Simulation summary

monoclinic Sr3TiV2O9 (space group C2) by r2SCAN+U → shear modulus 113 GPa, Young's modulus 279 GPa, Poisson ratio 0.23, density 5.28 g/cm³, hydrostatic bulk modulus 175 GPa, universal anisotropy index 0.01
triclinic Ba2Cu2VF12 (space group P-1) by r2SCAN+U → shear modulus 22.8 GPa, Young's modulus 60.2 GPa, Poisson ratio 0.32, density 4.93 g/cm³, hydrostatic bulk modulus 53.7 GPa, universal anisotropy index 1.1
orthorhombic Sc2RhCuAl4 (space group Amm2) by r²SCAN → shear modulus 65.4 GPa, Young's modulus 164 GPa, Poisson ratio 0.26, density 4.55 g/cm³, hydrostatic bulk modulus 112 GPa, universal anisotropy index 0.55
orthorhombic Sr3Cu3Zn (space group Cmcm) by r²SCAN → shear modulus 18.5 GPa, Young's modulus 47.7 GPa, Poisson ratio 0.29, density 4.94 g/cm³, hydrostatic bulk modulus 37.2 GPa, universal anisotropy index 0.23
rhombohedral Y2Ru3Pd (space group R-3m) by r²SCAN → shear modulus 55.8 GPa, Young's modulus 150 GPa, Poisson ratio 0.35, density 9.10 g/cm³, hydrostatic bulk modulus 164 GPa, universal anisotropy index 0.72
trigonal Y2ZrRh3 (space group P-3m1) by r²SCAN → shear modulus 33.2 GPa, Young's modulus 91.9 GPa, Poisson ratio 0.38, density 8.33 g/cm³, hydrostatic bulk modulus 132 GPa, universal anisotropy index 0.22
tetragonal Mg2Pt9Au (space group P4/mmm) by r²SCAN → shear modulus 70.3 GPa, Young's modulus 190 GPa, Poisson ratio 0.35, density 18 g/cm³, hydrostatic bulk modulus 216 GPa, universal anisotropy index 0.37
Sr5Ag2Sn (space group I4/mcm) by r²SCAN → shear modulus 13.8 GPa, Young's modulus 35.3 GPa, Poisson ratio 0.28, density 4.43 g/cm³, hydrostatic bulk modulus 26.5 GPa, universal anisotropy index 0.58
RbSbB2O6 (space group Cc) by r²SCAN → shear modulus 38.0 GPa, Young's modulus 96.1 GPa, Poisson ratio 0.26, density 4.21 g/cm³, hydrostatic bulk modulus 61.9 GPa, universal anisotropy index 7.3
hexagonal Ca6RhTe2 (space group P-62m) by r2SCAN+rVV10 → shear modulus 22.7 GPa, Young's modulus 56.4 GPa, Poisson ratio 0.24, density 3.73 g/cm³, hydrostatic bulk modulus 36.6 GPa, universal anisotropy index 0.26
trigonal Li2BaMg(PO4)2 (space group P-3) by r²SCAN → shear modulus 60.2 GPa, Young's modulus 149 GPa, Poisson ratio 0.24, density 3.90 g/cm³, hydrostatic bulk modulus 93.5 GPa, universal anisotropy index 0.15
rhombohedral YIrAl4Ge2 (space group R-3m) by r²SCAN → shear modulus 55.2 GPa, Young's modulus 140 GPa, Poisson ratio 0.27, density 5.77 g/cm³, hydrostatic bulk modulus 99.3 GPa, universal anisotropy index 0.27
orthorhombic GeO (space group Pmn21) by r2SCAN+rVV10 → shear modulus 27.1 GPa, Young's modulus 65.4 GPa, Poisson ratio 0.21, density 4.80 g/cm³, hydrostatic bulk modulus 25.8 GPa, universal anisotropy index 3.6
trigonal LaGaTeO6 (space group P-31c) by r²SCAN → shear modulus 59.7 GPa, Young's modulus 158 GPa, Poisson ratio 0.32, density 5.96 g/cm³, hydrostatic bulk modulus 143 GPa, universal anisotropy index 0.97
monoclinic Zr2Mn2Si2C (space group C2/m) by r²SCAN → shear modulus 103 GPa, Young's modulus 255 GPa, Poisson ratio 0.23, density 6.06 g/cm³, hydrostatic bulk modulus 158 GPa, universal anisotropy index 0.41
monoclinic IrP3O9 (space group Cc) by r²SCAN → shear modulus 41.2 GPa, Young's modulus 102 GPa, Poisson ratio 0.24, density 4.53 g/cm³, hydrostatic bulk modulus 64.2 GPa, universal anisotropy index 0.92
monoclinic CsNH2SO3 (space group P21/c) by r²SCAN → shear modulus 9.0 GPa, Young's modulus 23.0 GPa, Poisson ratio 0.27, density 3.21 g/cm³, hydrostatic bulk modulus 15.7 GPa, universal anisotropy index 0.60
monoclinic Sc2O3 by r²SCAN → shear modulus 84.8 GPa, Young's modulus 221 GPa, Poisson ratio 0.31, density 4.14 g/cm³, hydrostatic bulk modulus 188 GPa, universal anisotropy index 0.94; vs experiment: density 4.163 g/cm³ (monoclinic); Sc2O3 (Ia-3): shear modulus 90.5 GPa (on a polycrystal), Poisson's ratio 0.288 (polycrystal, 99.8% dense, ultrasonic pulse-echo), bulk modulus 154 GPa; Sc2O3 (cubic, Ia-3): Young's modulus 220 GPa (293 K)
monoclinic Cu5Si (space group Cm) by r²SCAN → shear modulus 52.5 GPa, Young's modulus 142 GPa, Poisson ratio 0.35, density 8.26 g/cm³, hydrostatic bulk modulus 162 GPa, universal anisotropy index 0.52; vs experiment: Cu5Si (cubic, P4332): density 7.9 g/cm³
tetragonal Ti2Ru3Al (space group P4/mmm) by r²SCAN → shear modulus 112 GPa, Young's modulus 289 GPa, Poisson ratio 0.29, density 8.40 g/cm³, hydrostatic bulk modulus 228 GPa, universal anisotropy index 0.31
LaZnAl (space group C2/m) by r²SCAN → shear modulus 40.0 GPa, Young's modulus 96.9 GPa, Poisson ratio 0.21, density 5.55 g/cm³, hydrostatic bulk modulus 55.3 GPa, universal anisotropy index 0.61
tetragonal VPt4 (space group I4/m) by r²SCAN → shear modulus 97.5 GPa, Young's modulus 258 GPa, Poisson ratio 0.33, density 18.6 g/cm³, hydrostatic bulk modulus 246 GPa, universal anisotropy index 0.53
monoclinic CuCrP2S6 (space group P21/c) by r2SCAN+rVV10 → shear modulus 22.7 GPa, Young's modulus 56.8 GPa, Poisson ratio 0.25, density 3.12 g/cm³, hydrostatic bulk modulus 29.7 GPa, universal anisotropy index 4.6
Mg5Zr (space group P4/mmm) by r²SCAN → shear modulus 29.5 GPa, Young's modulus 73.4 GPa, Poisson ratio 0.25, density 2.64 g/cm³, hydrostatic bulk modulus 47.8 GPa, universal anisotropy index 4.1